Computed values

YInSc5N7 (Cm, #8), under biaxial strain of +1% in the (001) plane
functional: DFT (PBE)
average volume per atom: 12 Å³/atom

ScInTe2Se (P2/m, #10)
functional: MACE-MPA-0 (machine-learned potential)
remark: without LO-TO splitting
highest Γ-point phonon frequency: 182 cm^-1

Cd4MgSe5 (I-4m2)
functional: rSCAN
average volume per atom: 28 Å³/atom

NbW3Se6Te2 (Pm, #6), uniaxially strained by -1.6% along [010]
functional: PBE+D3(BJ)
strain-induced change in total energy: 3.051 meV per atom
applied uniaxial stress (σ > 0 for tension): -2.753 GPa

zirconium carbide (Fm-3m, #225), in the TaC lattice
functional: DFT (PBEsol)
intraband plasma frequency ω_p (isotropic average): 3.597 eV
direction-averaged ρλ: 25.76 10⁻¹⁶ Ω m²
ν_H: 0.265
longitudinal sound speed in the polycrystalline material: 9.595 km/s
shear sound speed (polycrystalline): 5.423 km/s
Debye temperature Θ_D from the average sound velocity: 808.2 K
experiment: unstrained ZrC (NaCl type, Fm-3m): Debye temperature = 690 K (from elastic constants); unstrained ZrC (cubic, Fm-3m): Poisson's ratio = 0.19

InAl2F9 (P4/mmm, #123)
functional: DFT (PBEsol)
cell length a: 3.846 Å
cell parameter along the c axis: 11.32 Å
volumetric mass density: 3.369 g/cm^3
average nearest-neighbor distance: 1.862 Å
shortest Al–neighbor distance in the first coordination shell: 1.775 Å
longest Al–neighbour distance in the first coordination sphere: 1.923 Å

Sb2Se2Te (R-3m, #166), in the Ga2Se2Te lattice
functional: PBE+D3
density of states N(E) averaged over approximately E_F ± 0.2 eV: 0.203 states/eV per atom

ZnTeO4 (F-43m, #216)
functional: DFT (PBEsol)
average volume per atom: 26 Å³/atom

LiLaV2O7 (I-4m2, #119), uniaxially strained by +3% along [110]
functional: PBEsol+U
average electron effective mass: 0.51 m₀

BiInSe2Te, nanosheet, isotropic in-plane strain of +1%
functional: DFT (PBEsol)
remark: doubtful
EA: 4.9 eV

Ba2LaTaO6 (Pmm2, #25)
functional: MACE-MPA-0 (machine-learned potential)
average volume per atom: 19 Å³/atom

Te (P3121)
functional: PET-MAD-S 1.6 (machine-learned potential)
G_VRH: 8.07 GPa
Hill-averaged Young's modulus: 21.02 GPa
c11: 22.54 GPa
c12: 8.96 GPa
c13: 17.65 GPa
c33: 45.13 GPa
experiment: shear modulus = 16 GPa (trigonal), Young's modulus = 41 GPa, C11 = 34.4 GPa (single crystal), C12 = 9 GPa (single crystal, 293 K, ultrasonic), C13 = 25 GPa (trigonal, adiabatic), C33 = 71.7 GPa (single crystal)

MnCoSb2As2 (Pm), at 16 GPa
functional: DFT (PBEsol)
magnetic moment per atom: 0.1 μB per atom

Sn3S4Se2 (P3m1, #156)
functional: HSE06@PBE
theoretical band gap: 1.5 eV

Si5GeP8 (Pm, #6), under biaxial strain of +1.5% in the (010) plane
functional: PBE+D3
density of states N(E) averaged over approximately E_F ± 0.4 eV: 0.150 states/eV per atom

CuGaOTe (P3m1)
functional: MACE-MPA-0 (machine-learned potential)
formation energy per atom: -0.6 eV per atom